CrZr2Si6 (C222, #21), on the lattice of Ti2CrSi6 by PBE => calculated band gap 0.00 eV
Ag3Ca3P2Sb (P-6, #174) by PBE+D3 => calculated band gap 0.00 eV
W3S5Se (Cm) by PBE => calculated band gap 0.86 eV
CaNa2OF2 (P4/mmm, #123), -0.5% biaxial strain in the (001) plane by LDA (VWN) => calculated band gap 2.04 eV
ordered GaP0.25As0.75 (Pm, #6) by TPSS => calculated band gap 0.73 eV [expt.: GaP0.25As0.75 (alloy, F-43m): band gap 1.72 eV (film, photoluminescence)]
ordered Mg0.5Cd0.5SnO3 (R3, #146), at 8 GPa by HSEsol => calculated band gap 3.33 eV
BaPbTi2O6 (P4/mmm) by mBJ => calculated band gap 2.52 eV
cubic TiBaO3 (Pm-3m, #221), +1.5% biaxial strain in the (001) plane by GW (G₀W₀@LDA) => calculated band gap 3.00 eV [expt.: unstrained TiBaO3 (Pm-3m): band gap 3.41 eV (thermal gap from high-temperature equilibrium conductivity (above 600 C), conductivity minimum vs PO2)]
Pb2TiRuO6 (Pmm2), -0.8% biaxial strain in the (001) plane by r2SCAN => calculated band gap 0.00 eV
SiGe7 (Cm), +2% biaxial strain in the (010) plane by r2SCAN+rVV10 (remark: doubtful: the gap is so narrow that the bands may be crossed or inverted) => calculated band gap 0.07 eV
MoCrTaC3 (P3m1, #156), -1% biaxial strain in the (0001) plane by PBE => calculated band gap 0.00 eV
Hf5CN4 (R-3m, #166), +1% uniaxial strain along [0001] by PBEsol => calculated band gap 0.00 eV
ordered Sc0.25Ga0.5Al0.25N (P-42m, #111), at 4 GPa by GW (G₀W₀@PBE) => calculated band gap 3.82 eV
ordered Sn0.5Si0.5O2 (Cmmm, #65), -1.5% biaxial strain in the (001) plane, other dimensions held by HSE06 => calculated band gap 4.45 eV
AlCoMnNb (F-43m, #216), -0.5% biaxial strain in the (001) plane by PBEsol0 (remark: doubtful: the step to a band edge, which was taken from another method's bands, may not hold here) => calculated band gap 1.92 eV
InPO4 (P3121), +4.5% shear strain between [1-100] and [11-20] by r2SCAN => calculated band gap 3.79 eV [expt.: unstrained InPO4 (orthorhombic, Cmcm): band gap 4.5 eV]
Cu2Mn (Pnma, #62), +4.5% uniaxial strain along [100] by LDA => calculated band gap 0.00 eV
HfTiS4 (I-4m2), +1.5% biaxial strain in the (100) plane by LAK => calculated band gap 0.43 eV
MgCl2 (P42/mnm, #136) by HSE06@PBE => calculated band gap 6.18 eV [expt.: MgCl2 (R-3m): band gap 9.2 eV]
AlScGaInO6 (Cm, #8) by PBE0 => calculated band gap 5.36 eV
AgBP2S6, two-dimensional (2D) nanosheet, -1.5% biaxial strain in its plane by PBE0@PBE => calculated band gap 3.04 eV
AlGaO3 (Cm, #8), -1.6% biaxial strain in the (001) plane by PBE => calculated band gap 3.13 eV [expt.: AlGaO3 (alloy, R-3c): band gap 6.45 eV (film, XPS energy-loss onset)]
Ba2Fe2OS2F2 (I4/mmm), -3.6% uniaxial strain along [001], other dimensions held by PBEsol => calculated band gap 0.00 eV
ordered Hf0.25Ti0.75O2 (Pmmm, #47), +0.8% uniaxial strain along [010] by PBE => calculated band gap 1.77 eV